First-principles data

Compound  Space group  System  Functional  Remark  Result  experiment
orthorhombic TaZn<sub>2</sub>  No. 65  -1.6% axial strain in the [001] direction  DFT (PBEsol)  -  distance from Ta to its farthest first-shell neighbor 2.818 Å; mean transverse strain ε<sub>trans</sub> 0.561 %  -
cubic NiInSn  No. 216  -  DFT (PBEsol)  -  density 8.383 g/cm³; mean nearest-neighbour distance 2.659 Å; a-axis length 6.141 Å; mean Ni-site bond distance (CN = 8) 2.659 Å  -
trigonal MnCo<sub>2</sub>  No. 164  -  DFT (PBE)  -  density of states within about 0.2 eV of the Fermi energy 1.636 states/eV per atom; average v<sub>F</sub> 2.736 10⁵ m/s  -
alpha-Ge<sub>3</sub>N<sub>4</sub>  -  -  DFT (PBE)  without LO-TO splitting  top zone-centre optical mode 851 cm-1  Ge3N4 (Fd-3m): highest zone-centre phonon 854 cm⁻¹ (polycrystal, Raman)
Bi<sub>2</sub>Te<sub>3</sub>  -  isolated sheet  DFT (PBEsol)  -  theoretical VBM–CBM gap 0.9 eV  -
trigonal Al<sub>2</sub>NP  No. 156  (0001) biaxial strain, ε = -1.2%  HSE06 hybrid DFT  -  theoretical VBM–CBM gap 0.0 eV  -
K2ZnZrO4  F-43m  -  HSE06@PBE  -  theoretical VBM–CBM gap 3.5 eV  -
monoclinic ordered NiGe<sub>0.375</sub>Si<sub>0.625</sub>  No. 6  (001) biaxial strain, ε = -0.75%  DFT (PBEsol)  -  a-axis length 5.183 Å; lattice parameter b 3.332 Å; c-axis length 11.31 Å; density 7.042 g/cm³; mean nearest-neighbour distance 2.279 Å; minimum first-shell distance around Si 2.256 Å  -
tetragonal ordered CaSn<sub>0.5</sub>Ge<sub>0.5</sub>F<sub>4</sub>  No. 99  -  DFT-LDA  doubtful: it includes the strain energy of another functional's geometry  enthalpy of formation -3.2 eV per atom  -
trigonal ordered GaTe<sub>0.25</sub>Se<sub>0.75</sub>  No. 156  -  SevenNet-0+D3(BJ) (machine-learned potential)  -  volume per atom 26 Å³ per atom  -
orthorhombic GeTiO<sub>4</sub>  No. 65  -  DFT (PBE)  -  density 4.974 g/cm³; mean nearest-neighbour distance 1.931 Å; a-axis length 6.477 Å; lattice parameter b 6.510 Å; c-axis length 2.922 Å; mean Ti-site bond distance (CN = 6) 1.969 Å  -
hexagonal AgAl<sub>4</sub>  No. 187  (11-20) biaxial strain, ε = +2%  revPBE  -  density of states within about 0.2 eV of the Fermi energy 0.359 states/eV per atom  -